In2Ag4Cl5Br (P3m1) / PBE / lattice constant a 4.370 Å / lattice constant c 23.54 Å / density 3.917 g/cm³ / mean distance to the nearest neighbour 2.723 Å / shortest distance from Ag to its first shell of neighbours 2.603 Å / longest distance from Ag to its first shell of neighbours 2.709 Å
hcp nickel (No. 194) / LDA / density of states within about 0.2 eV of the Fermi level 2.097 states/eV per atom / spin polarisation near the Fermi level -82.07 % / largest spin moment on one atom 0.618 μB [observed: Ni (fcc, Fm-3m): ordered moment 0.6 μB (for Ni, 0 K, neutron diffraction)]
Au5CuSn6 (No. 164) / PBE / density of states within about 0.4 eV of the Fermi level 0.353 states/eV per atom
W3Ag (P2/m), +2% biaxial strain in the (010) plane / PBE / lattice constant a 5.460 Å / lattice constant b 4.418 Å / lattice constant c 5.719 Å / density 16.30 g/cm³ / mean distance to the nearest neighbour 2.717 Å / shortest distance from W to its first shell of neighbours 2.658 Å
Pt8GeSi3 (No. 6) / PBEsol / energy of formation -0.59 eV per atom
As2S3 (diarsenic trisulfide) (No. 12), cell parameters taken from As2Se3 / PBE+D3(BJ) / lowest optical phonon at the zone centre (negative if imaginary) 49.68 cm⁻¹
Ta3IrSi4 (Pm) / PBE / density of states within about 0.2 eV of the Fermi level 0.364 states/eV per atom
SrPbCl4 (R-3m) / PBE / elastic constant C33 45.66 GPa / elastic constant C44 18.03 GPa / Poisson's ratio (Hill average) 0.347 / longitudinal speed of sound in a polycrystal 3.526 km/s / transverse speed of sound in a polycrystal 1.708 km/s / elastic Debye temperature 185.6 K
YLuAl2O6 (No. 164), (0001) in-plane biaxial strain of -2.4% / PBEsol / lowest optical phonon at the zone centre (negative if imaginary) 93.75 cm⁻¹
GeInSbTe4, 2D sheet / PBE (remark: doubtful) / work function 4.34 eV
MgCuO2 (R-3m) / PBE / volume 9.7 Å³ per atom
Li5CoOF5 (Cmmm) / PBE+U / net moment 0.25 μB per atom
RbCdF3 (rubidium trifluorocadmate) (No. 221) / PBE / static permittivity 15.6
Al5P3As2 (No. 119) / PBEsol / elastic constant C13 61.37 GPa / elastic constant C33 118.8 GPa / elastic constant C44 56.08 GPa / Poisson's ratio (Hill average) 0.273 / Vickers hardness (empirical estimate) 6.527 GPa / longitudinal speed of sound in a polycrystal 6.878 km/s
W2MoReS8 (P3m1), at 2 GPa / GFN1-xTB (tight binding) (remark: doubtful: it relaxed to a cell whose proportions differ from the given one's by over 8%) / volume 16.7 Å³ per atom
Ta2Nb2AsP3 (No. 25), uniaxially strained by +1.2% along [100] / r2SCAN (remark: doubtful: the k-mesh, or the interpolation on it, may be too coarse) / density of states within about 0.2 eV of the Fermi level 0.105 states/eV per atom
TaNb3Se8 (No. 10) / r2SCAN / mean distance from the Se site to its 3 nearest neighbours 2.581 Å
PbSn4S5 (No. 139), uniaxially strained by -1% along [110] / MACE-MPA-0 (machine-learned potential) / energy relative to the unstrained cell 0.892 meV/atom / uniaxial stress, positive in tension -1.130 GPa
TaTi2C3 (No. 187) / SevenNet-l3i5 (machine-learned potential) / energy of formation -0.65 eV per atom
rock salt rubidium hydride (No. 225), (001) in-plane biaxial strain of -3% / HSE06 / calculated band gap 3.89 eV [observed: unstrained RbH (Fm-3m): band gap 4.91 eV (powder, optical transmission)]
Ba2ScTaO6 (No. 123), uniaxially strained by +1% along [100] / PBEsol / volume 13.9 Å³ per atom
InGa3S4 (No. 156), (0001) in-plane biaxial strain of +1% / r2SCAN+D3(BJ) / volume 23.0 Å³ per atom
L21-TiNi2Al / PBEsol / volume 12.4 Å³ per atom
MnZnO2 (No. 156) / MACE-MPA-0 (machine-learned potential) (remark: not the ground state) / bulk modulus 109 GPa
Pb2Ge (No. 225) / PBEsol / density 9.120 g/cm³ / mean distance to the nearest neighbour 3.065 Å / lattice constant a 7.079 Å / mean distance from the Pb site to its 4 nearest neighbours 3.065 Å
defect chalcopyrite cadmium gallium sulfide / PBE / static permittivity 9.5 [observed: static permittivity 12.3 (in the basal plane, 300 K)]
KBeMnF6 (No. 11) / PBE+U / volume 13.2 Å³ per atom
GaAlO3 (No. 161), uniaxially strained by +3% along [0001] / HSE06@PBE / calculated band gap 5.49 eV [observed: GaAlO3 (alloy, R-3c): band gap 6.45 eV (film, XPS energy-loss onset)]
Ca4Cr6CoO16 (No. 119) / PBE+U / energy of formation -2.14 eV per atom
Ag3Cu3Sn2 (Pmm2), +3% shear strain between [010] and [001] / PBE / density of states within about 0.2 eV of the Fermi level 0.285 states/eV per atom / energy relative to the unstrained cell 1.279 meV/atom / shear stress 0.801 GPa
Ta4CN (No. 149) / PBEsol / density of states within about 0.4 eV of the Fermi level 0.320 states/eV per atom / energy relative to the P31m order -15.67 meV/atom
CoV2RuO6 (R3), +1% biaxial strain in the (0001) plane / r2SCAN (remark: doubtful: the run may have ended in a false, metastable or unconverged electronic or spin state) / lattice constant c 13.79 Å / density 6.022 g/cm³ / mean distance to the nearest neighbour 1.932 Å / shortest distance from Co to its first shell of neighbours 1.977 Å / longest distance from Co to its first shell of neighbours 2.064 Å / strain normal to the (0001) plane -2.679 %